Simulation summary

## Pb3S2Se in P-3m1
GGA-PBE results
lowest zone-center optical phonon frequency (negative if imaginary): 46.37 1/cm

## ordered Si1.5Ge1.5N4 in No. 146, +3% uniaxial deformation along [0001]
GGA-PBEsol results
volume per atom: 10.7 Å^3/atom

## ordered Mg0.25Zn0.75S0.75Te0.25 in No. 156, +1.5% uniaxial deformation along [11-20]
GGA-PBEsol results
lowest zone-center optical phonon frequency (negative if imaginary): 41.74 1/cm

## La5Pb3 in P63/mcm, on the lattice of La5Sn3
GGA-PBEsol results
N(E) within ~0.4 eV of E_F: 1.086 states/eV per atom

## PbCaFeNbO6 in No. 216
CHGNet 0.3.0 (machine-learned potential) results
remark: not the ground state; without LO-TO splitting
highest Γ-point phonon frequency: 838 1/cm

## Sr2HfTiO6 in Pmm2, +1.5% biaxial strain in the (010) plane
r²SCAN results
E(ε) − E(0): 5.331 meV per atom
mean in-plane normal stress in the tension-positive convention: 4.440 GPa

## PbTi2SnO6 (lead titanium tin oxide) in No. 225
GGA-PBEsol results
remark: doubtful
conduction-band effective mass: 0.64 mₑ

## intermetallic Mn5FeSn2 in No. 38
r²SCAN+rVV10 results
remark: doubtful: it includes the strain energy of another functional's geometry
ΔE_f: -0.05 eV atom⁻¹

## Gd2CuO4 (gadolinium copper oxide) in No. 139
GGA-PBEsol results
volume per atom: 12.5 Å^3/atom
experimental value: volume 12.85 Å³/atom (diffraction)

## macedonite (PbTiO3)
GLLB-SC results
calculated E_g (direct): 3.657 eV

## ordered Ga0.5Al0.5BN2 in No. 8, -3% equibiaxial strain in (100)
r²SCAN results
volume per atom: 7.9 Å^3/atom

## monoclinic ZrO2 in No. 14
r²SCANh results
calculated electronic band gap: 5.02 eV
experimental value: band gap 5.5 eV

## cubic ReO3, +1% equibiaxial strain in (110)
TPSS results
remark: doubtful
N(E) within ~0.2 eV of E_F: 0.230 states/eV per atom

## K2HgO2 (potassium mercury oxide) in No. 139, -3% equibiaxial strain in (110)
GGA-PBEsol results
volume per atom: 20.0 Å^3/atom
experimental value: unstrained K2HgO2 (I4/mmm): volume 21.42 Å³/atom (diffraction)

## wurtzite SiGe in P63mc, -1.2% biaxial strain in the (11-20) plane
GGA-PBE results
calculated E_g (direct): 0.313 eV

## BiFeO3 in P4mm, +1.6% biaxial strain in the (001) plane
LDA+U results
hole effective mass m_h* harmonically averaged over directions: 2.099 mₑ
largest single-site spin moment (m_max): 3.984 μB
experimental value: unstrained BiFeO3 (rhombohedrally distorted perovskite, R3c): ordered moment 4.11 μB (single crystal, for Fe)